Simulation summary

MACE-MPA-0 (machine-learned potential) gives MgVO2S (P4/mmm) a wavenumber of the lowest-lying optical phonon at the Brillouin zone centre (negative if imaginary) of -226.3 cm-1.

SevenNet-l3i5 (machine-learned potential) gives MgScGaO4 (R3m) (+3% biaxial strain in the (0001) plane) a mean atomic volume of 12.0 A^3/atom.

DFT-PBEsol predicts that kieserite-type MgH2SeO5 (C2/c) (remark: without LO-TO splitting) has a highest Γ-point phonon frequency of 3060 cm-1.

PBE+D3 predicts that Au4In3Sn (Pmm2) (-3.6% strain along [001], no Poisson relaxation) has a D(E) averaged from about 0.2 eV below to about 0.2 eV above E_F of 0.314 states/eV per atom.

SCAN predicts that L11 PtCu (R-3m) (+1% biaxial strain parallel to (0001)) has an average Fermi velocity of 7.727 10⁵ m/s, an elastic strain energy of 2.962 meV/atom and a ⟨σ_∥⟩ (tension positive) of 3.741 GPa.

PET-OMat-S (machine-learned potential) gives MnZn5Te6 (P3m1) a formation energy of -0.41 eV atom⁻¹.

WC predicts that ordered In0.75Ga0.25P (Cm) (ε_[001] = +1%, uniaxial) has a calculated minimum direct band gap of 0.455 eV. Experiment gives In0.75Ga0.25P (P63mc) a band gap of 1.6 eV (nanostructure, 10 K, photoluminescence assigned to band-to-band emission).

DFT-PBE predicts that Pb3S2Se (P-3m1) has an isotropic shear modulus μ (Hill approximation) of 30.31 GPa, a polycrystalline Young's modulus (Hill) of 75.91 GPa, an elastic stiffness constant C11 of 89.20 GPa, an elastic stiffness constant C12 of 26.57 GPa, an elastic stiffness constant C13 of 37.51 GPa and an elastic stiffness constant C33 of 77.66 GPa.

HSE06@PBE gives ordered Cs0.5Li0.5I (P-3m1) a calculated minimum direct band gap of 4.377 eV.

PBE+D3(BJ) predicts that ordered ZrS1.5Te0.5 (P3m1) (keeping the Sn2S3Te lattice) (remark: doubtful) has a D(E) averaged from about 0.2 eV below to about 0.2 eV above E_F of 0.183 states/eV per atom.

DFT-PBE predicts that A15 vanadium-gallium (at a pressure of 16 GPa) has a Fermi-level density of states of 2.010 states/eV per atom.

DFT-PBE gives molybdenum phosphide (P-6m2) (-2.25% biaxial strain parallel to (0001)) a mean atomic volume of 14.1 A^3/atom. In experiments on unstrained MoP (P-6m2), the volume is 14.35 Å³/atom (diffraction).

PET-OMat-S (machine-learned potential) predicts that Al8NAs4Sb3 (P3m1) has a mean atomic volume of 24.1 A^3/atom.

SCAN gives PtNiGe2 (Pmc21) (+3.6% biaxial strain in the (001) plane, other dimensions held) a D(E) averaged from about 0.2 eV below to about 0.2 eV above E_F of 0.328 states/eV per atom.

r²SCAN+rVV10 gives Fe2Co3Ag3 (P4mm) (-0.75% uniaxial strain along [001]) a net magnetization of 1.42 μB per atom.

DFT-PBE predicts that ordered K0.5Li0.5TaO3 (R3m) has a mean atomic volume of 16.9 A^3/atom.